Within GGA-PBEsol, CuSi (space group Immm) (10 GPa) is found to have a lowest optical phonon at the zone centre (negative if imaginary) of 100.9 cm⁻¹.

CSi3 (space group Pmmn) was studied in PET-OMAD-S (machine-learned potential), where its lowest optical phonon at the zone centre (negative if imaginary) equals 154.0 cm⁻¹.

Within HSE, Y2Ge2O7 (space group C2/m) (+1% biaxial strain in the (001) plane) is found to have a theoretical smallest direct gap of 5.864 eV, an energy relative to the unstrained cell of 1.612 meV/atom and a mean in-plane stress, positive in tension of 1.822 GPa.

Fr2BaCl4 (space group I4/mmm) (using the Fr2PbCl4 cell parameters) was studied in HSE, where its lowest optical phonon at the zone centre (negative if imaginary) equals -35.01 cm⁻¹.

CdZn4STe4 (space group Imm2) was studied in MACE-MPA-0 (machine-learned potential), where its energy of formation equals -0.54 eV/atom.

BaY2O4 (space group Cmcm) was studied in GGA-PBEsol (remark: without LO-TO splitting), where its top optical phonon equals 576 cm-1.

SrCaZrPbO6 (space group R3) (-1.6% uniaxial strain along [1-100]) was studied in r²SCAN, where its energy relative to the unstrained cell equals 2.071 meV/atom and its uniaxial stress, positive in tension equals -2.947 GPa.

ZrNbAlC (space group P-3m1) was studied in SevenNet-0 (machine-learned potential), where its lowest optical phonon at the zone centre (negative if imaginary) equals 51.76 cm⁻¹.

Within GGA-PBEsol, IrCu2 (space group P-62m) is found to have a volume of 12.8 Å³/atom.

ZnInGe3 (space group Cm) was studied in PET-OMAD-S (machine-learned potential) (remark: without LO-TO splitting), where its top optical phonon equals 224 cm-1.

Cu2GeS3 (space group P31m) was studied in vdW-DF (remark: doubtful: it includes the strain energy of another functional's geometry), where its energy of formation equals -0.23 eV/atom. Experimentally, Cu2GeS3 (Cc) has a formation enthalpy of -213.7 kJ/mol (298 K, EMF with Cu4RbCl3I2 solid electrolyte).

Within MACE-MPA-0 (machine-learned potential), MnCo (space group Pm-3m) ((110) biaxial strain, ε = +3.6%) is found to have an energy relative to the unstrained cell of 32.32 meV/atom and a mean in-plane stress, positive in tension of 11.17 GPa.

SrCu2Ga3 (space group P6/mmm) was studied in LDA, where its theoretical band gap equals 0.00 eV.

Within SCAN, Ga2Al2N3As (space group Cmm2) (remark: doubtful: it includes the strain energy of another functional's geometry) is found to have an energy of formation of -0.65 eV/atom.

Within r²SCAN, PtCu2Al2 (space group Cm) is found to have an energy of formation of -0.54 eV/atom.

Hg3SSe2 (space group P3m1) (using the Cd3SSe2 cell parameters) was studied in LDA, where its theoretical band gap equals 0.00 eV.

Within HSE, Hf2IrAg (space group P4/mmm) is found to have an elastic constant C13 of 117.8 GPa, an elastic constant C33 of 279.3 GPa, an elastic constant C44 of 79.39 GPa, a Poisson's ratio (Hill average) of 0.318, a longitudinal speed of sound in a polycrystal of 4.254 km/s and a transverse speed of sound in a polycrystal of 2.197 km/s.

Within MACE-MPA-0 (machine-learned potential), Y2CuZnP2O2 (space group P-4m2) is found to have a lowest optical phonon at the zone centre (negative if imaginary) of 59.94 cm⁻¹.

Within GGA-PBEsol, ErMo5 (space group P4/mmm) is found to have a volume of 16.6 Å³/atom.

ZrPd3Au2 (space group Cmmm) was studied in GGA-PBEsol (remark: without LO-TO splitting), where its top optical phonon equals 201 cm-1.

Within GGA-PBEsol, Zr4TiZn (space group P4/mmm) (remark: without LO-TO splitting) is found to have a top optical phonon of 226 cm-1.

Al5C3N (space group P63mc) ((0001) biaxial strain, ε = +1%) was studied in GGA-PBEsol, where its volume equals 11.5 Å³/atom. In the lab, unstrained Al5C3N (P63mc) shows a volume of 11.22 Å³/atom (diffraction).

Within vdW-DF-cx, Cs2AuBr (space group Fm-3m) is found to have an energy of formation of -1.27 eV/atom.

Within vdW-DF2, AuInPd2 (space group P4/mmm) is found to have an energy of formation of -0.29 eV/atom.